Computed values

With r2SCAN+rVV10, we obtain for ordered GeTe0.25Se0.75 in R3m, #160 a slope of E_g versus pressure of -32.0 meV/GPa, a calculated bandgap volume deformation potential α_V of 1.01 eV, a calculated direct-gap volume deformation potential a_V of 1.03 eV and a bulk modulus of 31.6 GPa. Experimentally, GeTe0.25Se0.75 (alloy, P63mc) has a bulk modulus of 20 GPa (synchrotron powder XRD in a diamond anvil cell).
With r2SCAN+rVV10, we obtain for InGeS3 in P-31m, #162 a slope of E_g versus pressure of -54.4 meV/GPa, a calculated bandgap volume deformation potential α_V of 1.47 eV, a calculated direct-gap volume deformation potential a_V of -0.99 eV and a bulk modulus of 26.9 GPa.
Calculations on CH3Cl3Sn in Pnma, #62 with r2SCAN+rVV10 yield a slope of E_g versus pressure of -144 meV/GPa, a calculated bandgap volume deformation potential α_V of 1.21 eV, a calculated direct-gap volume deformation potential a_V of 1.21 eV and a bulk modulus of 8.4 GPa.
Calculations on SiCH2Cl3 in P21/c, #14 with r2SCAN+rVV10 yield a slope of E_g versus pressure of 69.4 meV/GPa, a calculated bandgap volume deformation potential α_V of -0.64 eV, a calculated direct-gap volume deformation potential a_V of -0.96 eV and a bulk modulus of 9.2 GPa.
Calculations on HgZn(AsO4)(OH) in Pnma, #62 with r2SCAN yield a slope of E_g versus pressure of -15.4 meV/GPa, a calculated bandgap volume deformation potential α_V of 1.04 eV, a calculated direct-gap volume deformation potential a_V of 1.04 eV and a bulk modulus of 67.4 GPa.
With r2SCAN+rVV10, we obtain for Sb2OSeS in C2/m, #12 a slope of E_g versus pressure of -114 meV/GPa, a calculated bandgap volume deformation potential α_V of 3.05 eV, a calculated direct-gap volume deformation potential a_V of 2.55 eV and a bulk modulus of 26.7 GPa.
With r2SCAN+U, we obtain for CoNb2(P2O7)3 in P21/c, #14 a slope of E_g versus pressure of -13.4 meV/GPa, a calculated bandgap volume deformation potential α_V of 0.45 eV, a calculated direct-gap volume deformation potential a_V of 0.38 eV, a fractional change in magnetic moment per fractional change in volume of -0.01 and a bulk modulus of 33.9 GPa.
With r2SCAN, we obtain for Na2HPO3 in P21/c a slope of E_g versus pressure of 144 meV/GPa, a calculated bandgap volume deformation potential α_V of -4.98 eV, a calculated direct-gap volume deformation potential a_V of -5.57 eV and a bulk modulus of 34.5 GPa.
With r2SCAN+rVV10, we obtain for Ca2GaSbSe5 in Cmc21 a slope of E_g versus pressure of -20.4 meV/GPa, a calculated bandgap volume deformation potential α_V of 1.00 eV, a calculated direct-gap volume deformation potential a_V of 0.25 eV and a bulk modulus of 48.8 GPa.
With r2SCAN+rVV10, we obtain for InSn4As5 in R3m, #160 a slope of E_g versus pressure of -78.0 meV/GPa, a calculated bandgap volume deformation potential α_V of 1.54 eV, a calculated direct-gap volume deformation potential a_V of 1.55 eV and a bulk modulus of 19.7 GPa.
Calculations on Ta2SiTe4 in P21/c, #14 with r2SCAN+rVV10 yield a slope of E_g versus pressure of -16.9 meV/GPa, a calculated bandgap volume deformation potential α_V of 0.52 eV, a calculated direct-gap volume deformation potential a_V of -0.35 eV and a bulk modulus of 30.8 GPa.
With r2SCAN, we obtain for Tb2OS2 in P21/c, #14 (remark: 4f levels left out) a slope of E_g versus pressure of -16.7 meV/GPa, a calculated bandgap volume deformation potential α_V of 1.62 eV, a calculated direct-gap volume deformation potential a_V of 2.14 eV and a bulk modulus of 97.2 GPa.
With r2SCAN, we obtain for CuAsSe in Pbcn, #60 a slope of E_g versus pressure of 39.9 meV/GPa, a calculated bandgap volume deformation potential α_V of -2.71 eV, a calculated direct-gap volume deformation potential a_V of -2.71 eV and a bulk modulus of 67.9 GPa.
Calculations on La2BiInO7 in Imma, #74 with r2SCAN yield a slope of E_g versus pressure of 29.8 meV/GPa, a calculated bandgap volume deformation potential α_V of -4.51 eV, a calculated direct-gap volume deformation potential a_V of -4.51 eV and a bulk modulus of 151 GPa.
Calculations on CuAu-ordered InGaP2 in P-4m2 with r2SCAN yield a slope of E_g versus pressure of 76.8 meV/GPa, a calculated bandgap volume deformation potential α_V of -5.90 eV, a calculated direct-gap volume deformation potential a_V of -5.90 eV and a bulk modulus of 76.8 GPa. In the lab, Ga0.5In0.5P (alloy, F-43m) shows a pressure slope of the gap of 84 meV/GPa.
Calculations on La4Rh4O11 in Pm with r2SCAN yield a slope of E_g versus pressure of 9.9 meV/GPa, a calculated bandgap volume deformation potential α_V of -1.68 eV, a calculated direct-gap volume deformation potential a_V of -1.57 eV and a bulk modulus of 170 GPa.
Calculations on Ca4MgAl2Si3O14 in P1, #1 with r2SCAN yield a slope of E_g versus pressure of 24.5 meV/GPa, a calculated bandgap volume deformation potential α_V of -2.44 eV, a calculated direct-gap volume deformation potential a_V of -2.73 eV and a bulk modulus of 99.5 GPa.
With r2SCAN+rVV10, we obtain for scandium sesquitelluride in R-3m, #166 a slope of E_g versus pressure of -107 meV/GPa, a calculated bandgap volume deformation potential α_V of 3.08 eV, a calculated direct-gap volume deformation potential a_V of 1.27 eV and a bulk modulus of 28.8 GPa.
Calculations on arsenic mononitride in C2/m, #12 with r2SCAN+rVV10 yield a slope of E_g versus pressure of -53.2 meV/GPa, a calculated bandgap volume deformation potential α_V of 0.50 eV, a calculated direct-gap volume deformation potential a_V of -0.01 eV and a bulk modulus of 9.5 GPa.
With r2SCAN+rVV10, we obtain for C12H14N6O in Cc, #9 a slope of E_g versus pressure of -80.3 meV/GPa, a calculated bandgap volume deformation potential α_V of 0.92 eV, a calculated direct-gap volume deformation potential a_V of 0.93 eV and a bulk modulus of 11.4 GPa.
With r2SCAN, we obtain for orthorhombic plumbous fluoride a slope of E_g versus pressure of -54.4 meV/GPa, a calculated bandgap volume deformation potential α_V of 2.81 eV, a calculated direct-gap volume deformation potential a_V of 0.62 eV and a bulk modulus of 51.7 GPa. Measurements on it find a bulk modulus of 47 GPa (cotunnite type, orthorhombic, high-pressure synchrotron powder XRD).
Calculations on LiO3 in Imm2 with r2SCAN yield a slope of E_g versus pressure of -38.1 meV/GPa, a calculated bandgap volume deformation potential α_V of 1.52 eV, a calculated direct-gap volume deformation potential a_V of 1.07 eV, a fractional change in magnetic moment per fractional change in volume of 0.68 and a bulk modulus of 39.9 GPa.
With r2SCAN+U+rVV10, we obtain for cesium trichlorovanadate(II) in P63/mmc, #194 a slope of E_g versus pressure of -17.5 meV/GPa, a calculated bandgap volume deformation potential α_V of 0.37 eV, a calculated direct-gap volume deformation potential a_V of 0.37 eV, a fractional change in magnetic moment per fractional change in volume of 0.09 and a bulk modulus of 21.4 GPa.
With r2SCAN+U, we obtain for cubic caesium manganese fluoride a slope of E_g versus pressure of 22.0 meV/GPa, a calculated bandgap volume deformation potential α_V of -1.50 eV, a calculated direct-gap volume deformation potential a_V of -1.76 eV, a fractional change in magnetic moment per fractional change in volume of 0.07 and a bulk modulus of 68.1 GPa.